Computed values

Crystal; Symmetry; System; Theory; Remark; Result; experiment
Hf2TaC3; P-3m1; -; PBEsol; -; cell volume per atom 11.7 Å3/atom; -
SnGe2Sb6S3Te9; Cm; neutral Te-on-Sb antisite (site 2 of 4), 42-atom cell, from the pure elements; r2SCAN; doubtful: it includes the strain energy of another functional's geometry; formation energy E_f 1.17 eV; -
FeB-type hafnium monosilicide; -; -; PBE; -; cell volume per atom 17.2 Å3/atom; volume 16.97 Å³/atom (diffraction)
chromium tetraboride(110) surface; Immm; 4.9 Å thick film; LDA; -; density of states within about 0.2 eV of the Fermi energy 0.511 states/eV per atom; -
ordered Ga0.5In0.5ScO3; R3; -; MACE-MPA-0 (machine-learned potential); -; ΔE_f -2.73 eV/atom; -
PdNi2(100) surface; Immm; 6.6 Å thick film; PBE; -; WF 4.54 eV; -
GaAl6P7; Cm; Hg substituting for Al (site 3 of 6), 1 in 18; LAK; doubtful: it includes the strain energy of another functional's geometry; substitution energy 3.55 eV; -
ZrWC2; -; (11-20)-oriented slab, film thickness ~9 Å, plane indexed on the ordered lattice, V replacing the outermost W atoms; PBEsol; -; "density of states within about 0.2 eV of the Fermi energy 0.369 states/eV per atom; electron spin polarization in an energy window around E_F 28.99 %; maximum local spin moment 0.411 μB"; -
MnFe2; P-3m1; (0001) surface, 11.9 Å film; MEAM (force field); -; surface energy γ 2.09 J m-2; -
HfTiN2; C2/m; (010) surface, 4.6 Å film; r2SCAN; -; WF 3.34 eV; -
body-centered tetragonal indium(001) surface; -; 10.8 Å thick film; PBE+D3(BJ); doubtful: it includes the strain energy of another functional's geometry; surface energy γ 0.67 J m-2; In (I4/mmm): mean surface energy 0.63 J/m² (generally measured just below melting point)
ordered MgAl0.5In0.5; P2/m; tin substitutional on aluminum, 1 in every 8 substituted; PBE; doubtful: it includes the strain energy of another functional's geometry; substitution energy -0.23 eV; -
gallium oxide; -; (100)-oriented slab, thickness of about 12 Å, with substitution of the outermost Ga by Al; PBEsol; -; E_vac − E_VBM 6.78 eV; -
CsKS; F-43m; -; PBEsol; -; cell volume per atom 38.2 Å3/atom; -
Cd2HgSeTe2; P3m1; -; LDA; -; lowest zone-center optical phonon frequency (negative if imaginary) 22.21 cm⁻¹; -
TiV2NbO8; Pmmm; -; PBEsol; -; ΔE_f -2.66 eV/atom; -
MoVS4; P-6m2; neutral vacancy on the sulfur sublattice (next to 3 V), 24-atom supercell, elemental reference states; LDA; doubtful: it includes the strain energy of another functional's geometry; formation energy E_f 2.12 eV; -
rhombohedral aluminum fluoride; -; neutral vacancy on the aluminum sublattice, 32 atoms per supercell; PBEsol+D3(BJ); -; "computed largest gap near E_F 7.019 eV; computed gap between the highest occupied and lowest unoccupied levels 0.164 eV"; undoped AlF3 (R-3c): band gap 11.0 eV (approximate value)
HfSiC2; P3m1; gallium substitutional on silicon (site 2 of 2), 1 in every 8 substituted; revPBE; doubtful: the moment doesn't fit the electron count, so bands are partly filled on this k-mesh; "computed largest gap near E_F 0.740 eV; computed gap between the highest occupied and lowest unoccupied levels 0.000 eV"; -
ordered Ge0.125Si0.875; Pmm2; -; HSE06; -; computed E_g 1.12 eV; -
WTeSe; C2/m; two-dimensional structure, number of layers: 2; rev-vdW-DF2; -; cleavage energy E_cl 0.35 J m-2; -
NiSb2; Pnnm; (010) surface, 6.3 Å film; MACE-MPA-0 (machine-learned potential); -; surface energy γ 0.60 J m-2; -
CdTeMoO6; P-421m; sheet, 2 layers; PBE; doubtful; m_h* (harmonic average over directions) 2.128 m_0; -
2H-copper indium oxide(11-20) surface; -; 4.9 Å thick film; LDA; -; "average nearest-neighbor distance 1.861 Å; height difference between the highest and lowest nuclei in the film 3.203 Å; shortest interatomic distance 1.775 Å"; -